Computed values

As measured, LiCrS2 (P-3m1) at ambient pressure has an ordered moment of 2.26 μB (powder, for Cr, neutron diffraction). LiCrS₂ in C2/m, no. 12 (at 3 GPa) was studied in mBJ, where its maximum site-projected spin moment equals 2.684 Bohr magnetons.